palmierite (K2PbS2O8): calculated and measured properties

Lattice constant a. Calculations give 5.544 Å with HSE06. Measurements give 5.476 Å (diffraction), 5.497 Å (palmierite), 5.495 Å (powder X-ray diffraction) and 5.49 Å (trigonal).

Volume. Calculations give 13.97 Å³/atom with r²SCAN, 14.38 Å³/atom with HSE06, 15.06 Å³/atom with MACE-MPA-0 (machine-learned potential), 13.62 Å³/atom with r²SCAN+rVV10, 14.88 Å³/atom with PBE, 13.93 Å³/atom with PBEsol and 12.95 Å³/atom with LDA. Experiment gives 13.72 Å³/atom (diffraction).

Lattice constant c. Calculations give 21.06 Å with HSE06. In the lab it is 20.863 Å (trigonal) and 20.864 Å (trigonal, powder).

Density. Calculations give 4.37 g/cm³ with r²SCAN, 4.24 g/cm³ with HSE06 and 4.1 g/cm³ with PBE. Measurements give 4.352 g/cm³ (trigonal, calculated from lattice parameters, X-ray) and 4.36 g/cm³ (trigonal, powder, calculated from lattice parameters, X-ray).